Simulation summary

With PBEsol, we obtain for cubic perovskite barium titanate (at a pressure of 8 GPa) an electron effective mass of 0.54 m_e. In experiments on BaTiO3 (P4mm) at ambient pressure, the electron mass is 6.5 m_e.
Calculations on IrPd<sub>5</sub> (space group C2/m) with PBEsol (remark: doubtful) yield a density of states N(E) averaged over approximately E<sub>F</sub> ± 0.2 eV of 1.730 states/eV per atom.
Calculations on ordered Ge<sub>0.9</sub>Si<sub>0.1</sub> (space group I-4) with PBEsol yield a cell volume per atom of 22.6 Å^3/atom.
With PET-OMat-S (machine-learned potential), we obtain for Ag<sub>5</sub>Au<sub>2</sub>SnSb (space group Imm2) an E<sub>f</sub> of 0.03 eV atom⁻¹.
With optB88-vdW, we obtain for ScPtAuCu (space group Pmmm) (on the lattice of ScPtNiCu) a density of states N(E) averaged over approximately E<sub>F</sub> ± 0.2 eV of 0.670 states/eV per atom and a ⟨v<sub>F</sub>⟩ of 3.440 10⁵ m/s.
Calculations on Fe<sub>2</sub>Co<sub>3</sub>In (space group C2/m) with r2SCAN yield a density of states N(E) averaged over approximately E<sub>F</sub> ± 0.2 eV of 0.505 states/eV per atom, a spin polarization around the Fermi energy of -47.11 % and a largest single-site spin moment (m<sub>max</sub>) of 2.839 μB.
Calculations on Sc<sub>2</sub>Se<sub>2</sub>Te (space group Immm) with SCAN+rVV10 yield a harmonic mean of the directional hole effective masses of 0.249 m_e.
With PET-OMat-S (machine-learned potential), we obtain for Hf2TiVO8 (space group Pmm2) a cell volume per atom of 12.9 Å^3/atom.
With SCAN, we obtain for SrLa<sub>2</sub>SnO<sub>6</sub> (space group R-3) (same cell size and shape as CaLa<sub>2</sub>SnO<sub>6</sub>) a calculated direct band gap of 5.185 eV.
Calculations on UPdAs2 (space group P4/nmm) with HSE06 yield a density of states N(E) averaged over approximately E<sub>F</sub> ± 0.4 eV of 0.408 states/eV per atom and a largest single-site spin moment (m<sub>max</sub>) of 1.845 μB. Experimentally, it has an ordered moment of 1.69 μB (for U, 8.7 K, neutron diffraction).
Calculations on Pt<sub>4</sub>Cu<sub>5</sub>Al<sub>3</sub> (space group P3m1) with EAM (force field) (remark: without LO-TO splitting) yield a highest-frequency Γ mode without LO–TO splitting of 298 cm⁻¹.
Calculations on TiAgPtAl (space group I-4m2) with PBEsol+DMFT yield a maximum PM-phase persistent d-shell moment of 0.128 μB, a maximum instantaneous local moment of a d shell of 1.621 μB and a quasiparticle mass renormalization of 1.149.
Calculations on 1T-palladium diselenide (uniaxial strain ∥ [0001]: -1.2%) with HSE06 yield a cell volume per atom of 20.1 Å^3/atom. Experimentally, unstrained PdSe2 (Pbca) has a volume of 21.20 Å³/atom (diffraction).
Calculations on Cu2HgTiS4 (space group I-42m) with r2SCAN yield a cell volume per atom of 20.2 Å^3/atom.
With r2SCAN+D3(BJ), we obtain for CH<sub>8</sub>N<sub>4</sub>O<sub>4</sub>Te (space group P-1) a harmonic mean of the directional hole effective masses of 2.629 m_e.
With PBEsol, we obtain for InTe<sub>2</sub> (space group P-3m1) (+0.5% equibiaxial strain in (10-10)) a density of states N(E) averaged over approximately E<sub>F</sub> ± 0.2 eV of 0.547 states/eV per atom, a ⟨v<sub>F</sub>⟩ of 7.983 10⁵ m/s, an E<sub>strain</sub> of 0.356 meV/atom and a mean biaxial stress (tension positive) of 0.340 GPa.
Calculations on Ge<sub>2</sub>ZnO<sub>2</sub>Cl<sub>2</sub> (space group C2/m) with rev-vdW-DF2 yield a harmonic mean of the directional hole effective masses of 1.456 m_e.
Calculations on Ba2La2Cu2Se3S3 (space group Pm) (+4.5% biaxial strain in the (001) plane) with PBEsol yield a cell volume per atom of 28.5 Å^3/atom.
With HSE12s, we obtain for Na<sub>8</sub>SF<sub>6</sub> (space group R-3) a calculated direct band gap of 4.295 eV.
With LDA, we obtain for ordered Cu<sub>2</sub>Zn<sub>0.5</sub>Cd<sub>0.5</sub>O<sub>4</sub> (space group F-43m) (remark: doubtful) a cell volume per atom of 10.3 Å^3/atom.
Calculations on a nanosheet of ordered MoS<sub>1.5</sub>Te<sub>0.5</sub> with LDA (VWN) yield an electron effective mass of 0.55 m_e.
With r2SCAN+rVV10, we obtain for PtSeBr (space group C2/m) a volumetric mass density of 7.818 g/cc, an avg. NN distance r<sub>NN</sub> of 2.428 Å, a lattice parameter a of 13.15 Å, a b-axis lattice constant of 3.563 Å, a unit cell dimension c of 7.669 Å and a conventional unit cell angle β of 123.2 deg.
With LAK, we obtain for Ta<sub>7</sub>In (space group Cmmm) (at a pressure of 3 GPa) a density of states N(E) averaged over approximately E<sub>F</sub> ± 0.2 eV of 0.736 states/eV per atom.
With PBEsol, we obtain for Nb<sub>2</sub>Co<sub>7</sub> (space group C2/m) a minimum distance from Co to its nearest neighbors of 2.253 Å and a distance from cobalt to the furthest atom in its first coordination sphere of 2.734 Å.
Calculations on MnCuZn<sub>6</sub> (space group P4/mmm) (+1% equibiaxial strain in (001)) with r2SCAN yield a density of states N(E) averaged over approximately E<sub>F</sub> ± 0.2 eV of 0.246 states/eV per atom, a spin polarization around the Fermi energy of -21.26 % and a largest single-site spin moment (m<sub>max</sub>) of 3.709 μB.
Calculations on L21 TiRu<sub>2</sub>Al with PBEsol yield an elastic constant C<sub>44</sub> of 102.3 GPa, an isotropic Poisson ratio (VRH) of 0.308, a longitudinal wave velocity of the polycrystalline aggregate of 6.569 km/s, an isotropic aggregate V<sub>S</sub> of 3.460 km/s and a Debye temperature Θ<sub>D</sub> from the average sound velocity of 481.8 K.
Calculations on BeAg2F4 (space group I-42m) with OFR2 yield an E<sub>f</sub> of -1.87 eV atom⁻¹.
Calculations on MgLiP (space group P4/nmm) with PET-OMat-S (machine-learned potential) (remark: without LO-TO splitting) yield a highest-frequency Γ mode without LO–TO splitting of 446 cm⁻¹.
Calculations on Na2H4InO4Br (space group P4/nmm) (on the lattice of Na2H4InO4Cl) with r2SCAN yield a calculated direct band gap of 3.944 eV.
With B1WC, we obtain for SnSeO (space group P3<sub>1</sub>) (+1% equibiaxial strain in (0001)) a calculated direct band gap of 2.281 eV.
With r2SCAN, we obtain for WTi2IrO8 (space group Cmm2) (at 5 GPa) a density of states N(E) averaged over approximately E<sub>F</sub> ± 0.4 eV of 0.214 states/eV per atom.
With r2SCAN, we obtain for B1 uranium arsenide (remark: doubtful) an isotropic shear modulus μ (Hill approximation) of 34.53 GPa, an aggregate Young's modulus Y (VRH) of 89.15 GPa and an isotropic Poisson ratio (VRH) of 0.291.